Simulation summary

SrAgGe (P-6m2)
functional: DFT-r2SCAN
elastic tensor component C11: 115 GPa
elastic tensor component C12: 34.4 GPa
elastic tensor component C13: 38.7 GPa
elastic tensor component C33: 38.6 GPa
elastic tensor component C44: 29.5 GPa

Ta3Mo3B4 (Amm2)
functional: DFT-r2SCAN
σ_abs/V for a small spherical nanoparticle in water at λ = 400–700 nm: 10 μm²/μm³
σ_abs/V for a small spherical nanoparticle in water at λ = 700–1350 nm: 4.3 μm²/μm³

InAl3(BO3)4 (R32)
functional: DFT-r2SCAN
elastic tensor component C11: 469 GPa
elastic tensor component C12: 178 GPa
elastic tensor component C13: 93.6 GPa
elastic tensor component C33: 290 GPa
elastic tensor component C44: 77.0 GPa
elastic tensor component C14: 19.0 GPa

VCr2Ni9 (P4/mmm)
functional: DFT-r2SCAN
magnitude of the Cr quadrupole coupling constant: 0.765 MHz
highest nuclear quadrupole resonance frequency of chromium: 0.382 MHz

C5H18B9N (P-1)
functional: r2SCAN+rVV10
atomic volume: 9 Å³ per atom
experimental value: volume 9.06 Å³/atom (160 K, diffraction)

Ta2Mn3Os (R-3m), 189Os Mössbauer resonance
functional: DFT-r2SCAN
Os Mössbauer isomer shift with respect to the ¹⁸⁹Ir source: -1.89 mm/s

Rb2MgTe2 (Ibam)
functional: r2SCAN+rVV10
NN Mg–Te separation: 2.81 Å
NN Rb–Te separation: 3.65 Å

Mg3Ir3CuGa2 (P-62m)
functional: DFT-r2SCAN
NN Mg–Cu separation: 2.49 Å
NN Mg–Ga separation: 2.61 Å
NN Ir–Ga separation: 2.68 Å